Computed values

compound  symmetry  case  experiment  theory  result
TlHF₂  R3̄m, no. 166  -  -  GLLB-SC  calculated energy band gap 7.2 eV
GaMoO4F  P4/nmm  at 12 GPa  -  SOGGA  calculated energy band gap 3.1 eV
magnesite (MgCO₃)  R3̄c, no. 167  +1.5% (0001) biaxial strain  unstrained MgCO3 (R-3c): thermal conductivity 7.32 W/(m K) (polycrystal, 99% dense, 308 K, steady state); unstrained MgCO3 (magnesite, R-3c): thermal conductivity 5.83 W/(m K) (polycrystal, 298 K), thermal conductivity 5.83 W/(m K) (polycrystal, 298 K, average over crystal orientations)  PET-OMat-S (machine-learned potential)  Tr(κL)/3 at 300 K 12.26 W m-1 K-1; κ_lat ⊥ c at 300 K 12.71 W m-1 K-1; κph ∥ c at 300 K 11.36 W m-1 K-1; directionally averaged lattice thermal conductivity at 300 K without isotope scattering 12.57 W m-1 K-1
Ta₂Nb₃TiC₆  P3m1, no. 156  -  -  r²SCAN  V/N 11 Å^3/atom